Calculated properties

When SbSe₂Y₃ (No. 71) is calculated with HSEsol, the cell volume per atom is 25.0 Å³ per atom.

When In₁₀NP (No. 10) is calculated with DFT (PBEsol), the bulk modulus B0 is 47 GPa.

We ran DFT (r2SCAN) on AgNaRb₂Se₄Ti (No. 21) (under 4 GPa pressure) and found that its cell volume per atom is 27.2 Å³ per atom.

When Ir₅V₃ (No. 38) is calculated with r2SCAN+D3(BJ) (remark: doubtful: it includes the strain energy of another functional's geometry), the E_form is -0.54 eV/atom.

When MoCoRh5Al (Pmmm) is calculated with PET-OMat-S (machine-learned potential), the modulus of rigidity (Hill average) is 120.3 GPa, the Young's modulus E in the Hill approximation is 305.4 GPa, the ν_VRH is 0.269, the polycrystalline longitudinal sound velocity is 6.007 km/s, the shear sound speed (polycrystalline) is 3.378 km/s and the Debye temperature derived from elastic moduli is 467.6 K.

When GeTiV (No. 139) (ε = +1% along [100], all other strain components zero) is calculated with DFT (PBEsol), the D(E) averaged from about 0.2 eV below to about 0.2 eV above EF is 0.571 states/eV per atom, the energy difference ΔE with respect to the unstrained lattice is 0.908 meV per atom and the σ (uniaxial, tension positive) is 1.935 GPa.

When FeInRh₂ (No. 123) (under 3 GPa pressure) is calculated with hybrid DFT (HSE06), the calculated bandgap is 0.00 eV.

When RhRu (No. 187) is calculated with DFT (LDA), the D(E) averaged from about 0.2 eV below to about 0.2 eV above EF is 1.038 states/eV per atom and the avg. Fermi velocity vF is 4.833 10⁵ m/s.

We ran hybrid DFT (HSE06) on L21 Co₂FeSi (biaxial ε∥ = +1.5%, (001) plane) and found that its calculated bandgap is 0.00 eV.

When AuTa₂Zn (No. 123) is calculated with DFT (PBEsol), the Debye temperature derived from elastic moduli is 294.8 K.

We ran hybrid DFT (HSE06) on antiperovskite InNSc₃ (-3.6% [110] uniaxial strain) and found that its D(E) averaged from about 0.2 eV below to about 0.2 eV above EF is 0.390 states/eV per atom, its energy difference ΔE with respect to the unstrained lattice is 16.96 meV per atom and its σ (uniaxial, tension positive) is -8.839 GPa.

When CuPt (P4/mmm) is calculated with DFT (PBEsol), the cell volume per atom is 13.3 Å³ per atom.

When LT-zirconium molybdate (+1% [010] uniaxial strain) is calculated with DFT (PBEsol), the energy difference ΔE with respect to the unstrained lattice is 0.237 meV per atom and the σ (uniaxial, tension positive) is 0.420 GPa.

In experiments on BeTe (F-43m), the highest zone-centre phonon is 461 cm⁻¹ (film, Raman scattering). We ran PET-OMat-S (machine-learned potential) on zincblende beryllium telluride (-0.75% [110] uniaxial strain) (remark: without LO-TO splitting) and found that its highest phonon wavenumber at q = 0 (without LO–TO splitting) is 464 cm-1.

We ran PET-OMat-S (machine-learned potential) on CN₃VW₃ (No. 25) (remark: without LO-TO splitting) and found that its highest phonon wavenumber at q = 0 (without LO–TO splitting) is 682 cm-1.

When BrClH₂Na₄O₂ (No. 6) (-2% [010] uniaxial strain) is calculated with CAM-B3LYP, the calculated minimum direct band gap is 7.607 eV, the energy difference ΔE with respect to the unstrained lattice is 1.269 meV per atom and the σ (uniaxial, tension positive) is -1.309 GPa.

When O₆Pt₂Ti (No. 162) is calculated with SCAN, the cell volume per atom is 10.5 Å³ per atom.

We ran DFT (PBEsol) on GaIn₃N₂Sb₂ (No. 12) and found that its D(E) averaged from about 0.2 eV below to about 0.2 eV above EF is 0.222 states/eV per atom.

We ran DFT (PBEsol) on Sc2GaAlN4 (P3m1) and found that its stiffness matrix element C13 is 123.9 GPa, its stiffness matrix element C33 is 216.9 GPa, its stiffness matrix element C44 is 57.58 GPa, its ν_VRH is 0.330, its polycrystalline longitudinal sound velocity is 7.840 km/s and its shear sound speed (polycrystalline) is 3.949 km/s.

We ran MACE-MPA-0 (machine-learned potential) on GaNiRuZr (No. 216) and found that its modulus of rigidity (Hill average) is 38.07 GPa, its Young's modulus E in the Hill approximation is 106.4 GPa, its stiffness matrix element C11 is 191.9 GPa, its stiffness matrix element C12 is 163.8 GPa, its stiffness matrix element C44 is 72.25 GPa and its ν_VRH is 0.398.

We ran DFT (r2SCAN) on AuNi₄Sc (No. 216) (+1.2% [111] uniaxial strain) and found that its lowest ω_opt(Γ) (< 0 if imaginary) is 112.7 cm-1.

We ran DFT (PBEsol) on ScPtLi2 (P4/mmm) (at 10 GPa) and found that its cell volume per atom is 14.5 Å³ per atom.

When corundum vanadium trioxide (No. 167) is calculated with PBEsol+SOC, the net spin moment is 0.43 Bohr magnetons per atom.

We ran DFT (r2SCAN) on AlCuPdRh (No. 216) and found that its E_form is -0.64 eV/atom.

When Cd5SSe3Te (Imm2) is calculated with rVV10 (remark: doubtful: it includes the strain energy of another functional's geometry), the E_form is -0.54 eV/atom.

When HgCd3S2Te2 (P3m1) is calculated with HSEsol, the calculated bandgap is 0.45 eV.

When NiAs-type scandium monotelluride (No. 194) (ε = +3% along [112̄0], all other strain components zero) is calculated with hybrid DFT (HSE06), the D(E) averaged from about 0.2 eV below to about 0.2 eV above EF is 0.529 states/eV per atom.

We ran DFT (PBEsol) on Pb₇Si₃ (No. 160) and found that its mass density is 7.701 g/cc, its mean distance to the closest neighbouring atom is 2.761 Å, its unit cell dimension a is 4.211 Å, its unit-cell parameter c is 64.65 Å and its Pb-site bond length averaged over the 4 nearest neighbours is 2.977 Å.

We ran r2SCAN+D3(BJ) on Ag2Zn3 (R-3m) and found that its D(E) averaged from about 0.2 eV below to about 0.2 eV above EF is 0.211 states/eV per atom.

When Mg2ZrN2 (P-3m1) (-3% uniaxial strain along [0001], other dimensions held) is calculated with DFT (r2SCAN), the lowest ω_opt(Γ) (< 0 if imaginary) is 175.7 cm-1.

We ran SevenNet-0 (machine-learned potential) on CCu₂Ru₂Y (No. 123) and found that its lowest ω_opt(Γ) (< 0 if imaginary) is 57.94 cm-1.

When AgBr₄CoCu (No. 82) is calculated with DFT (PBEsol), the E_form is -0.37 eV/atom.